Calculated properties

crystal & space group & case & theory & volume per atom [Å3/atom] & experiment \\
\hline
Ta4Mo & R-3m & +2.25% uniaxial strain along [11-20] & OFR2 & 17 & - \\
Cu4Sb & I4/m & - & HSE12 & 14 & - \\
MoSi2-type Ti2Pd & I4/mmm & - & r2SCAN & 16 & volume = 16.00 Å³/atom (diffraction) \\
NaLiZnS2 & P3m1 & - & PBEsol & 18 & - \\
Ag4Al & Immm & under 10 GPa & r2SCAN & 16 & - \\
NaYO2 & R3m & - & vdW-DF2 & 15 & NaYO2 (C2/c): volume = 13.62 Å³/atom (diffraction) \\
ordered NaMg0.5Zn0.5As & P-4m2 & - & r2SCAN & 21 & - \\
CdZn2Se3 & P3m1 & under 3 GPa & WC & 23 & - \\
ordered Mg0.25Zn0.75O & P3m1 & - & PBEsol & 12 & - \\
InGa5P3Bi3 & P3m1 & - & PET-OMat-S (machine-learned potential) & 28 & - \\
Sc2O & P-3m1 & - & PBEsol & 15 & - \\
PtMgIn & F-43m & - & LDA & 20 & - \\